Computed values

## CuFeOSe in P3m1, Cl substituting for Se, 11.1% Cl
DFT-PBE results
remark: not the ground state
unit cell dimension a: 3.479 Å
unit-cell parameter c: 5.985 Å
avg. dopant–NN distance (4 neighbors): 2.533 Å
relative change in mean atomic volume: -0.123 %

## theta-CuGa₂, V_Cu⁰ center, supercell of 24 atoms
DFT-PBEsol results
average nearest-neighbor outward relaxation at the defect site: -0.060 Å
maximum atomic displacement in the host lattice: 0.115 Å

## BiSbSeTe₂, 2D slab
DFT-PBE results
unit cell dimension a: 4.281 Å
unit-cell edge length b: 7.428 Å
mean NN distance: 3.023 Å
out-of-plane distance between the outermost atoms: 7.231 Å
average distance between Bi and its 6 nearest neighbours: 3.080 Å

## YRh₂Si₂ in I4/mmm, Co_Rh center, 1 of 10 replaced
DFT-r2SCAN results
substitution energy: 1.2 eV

## In2AlAs2Sb in Imm2, (100) surface, 8.5 Å film
DFT (LDA) results
E_vac − E_CBM: 4.2 eV

## MgHfN₂ in I-42d, (110) facet, thickness t = 8.6 Å
DFT-r2SCAN results
remark: doubtful: it includes the strain energy of another functional's geometry
γ_surf: 2.0 J m-2

## dolomite (CaMgC₂O₆)
HSE06@PBE results
theoretical largest energy gap near the Fermi level: 7.279 eV
theoretical E_LUMO − E_HOMO: 7.279 eV

## LuAl₃ in P6₃/mmc, Cd_Al center, 1 of 18 replaced
DFT-r2SCAN results
near-Fermi-level density of states (DOS, window half-width ≈ 0.4 eV): 0.341 states/eV per atom

## CuAu-ordered InAlAs2 in P-4m2, neutral As interstitial, 32-atom cell
SCAN results
remark: doubtful
total spin magnetic moment of the cell: 0.989 μ_B

## Cs6OBrCl3 in R-3c
DFT-PBEsol results
elastic stiffness c44: 5.84 GPa
frequency of the highest optical mode at Γ in the computed cell: 224.1 cm-1
mixing enthalpy with respect to R-3c Cs₆OCl₄ and R-3c Cs₆OBr₄: 5.763 meV atom⁻¹
isotropic Poisson ratio (VRH): 0.272
longitudinal wave velocity of the polycrystalline aggregate: 2.266 km/s
polycrystalline transverse sound velocity: 1.269 km/s

## ZrTiO₄ in C2/m, Nb_Ti center, 1 of 6 replaced
DFT-PBEsol results
theoretical largest energy gap near the Fermi level: 2.846 eV
theoretical E_LUMO − E_HOMO: 0.000 eV
experimental value: undoped ZrTiO4 (alloy, Pbcn): band gap 3.65 eV (diffuse reflectance at room temperature)

## SnSi₂ in I-4m2
DFT-PBE results
average volume per atom: 25 Å³/atom

## diamond cubic Si in Fd-3m, (111) facet, d_slab = 15.7 Å, hydrogen termination
DFT-PBEsol results
excess energy per unit surface area vs. the bulk and free H₂ molecules: 0.164 J m-2

## InGa₂P₃ in I-4m2, Oᵢ⁰ center, supercell of 30 atoms
DFT-r2SCAN results
maximum atomic displacement in the host lattice: 0.473 Å

## ZrTiN₂ in P4/mmm, (110) facet, thickness t = 11.0 Å
DFT-PBEsol results
vacuum work function: 2.5 eV

## WMo₂ in Fmmm
DFT-r2SCAN results
near-Fermi-level density of states (DOS, window half-width ≈ 0.2 eV): 0.522 states/eV per atom
⟨vF⟩: 7.608 10⁵ m/s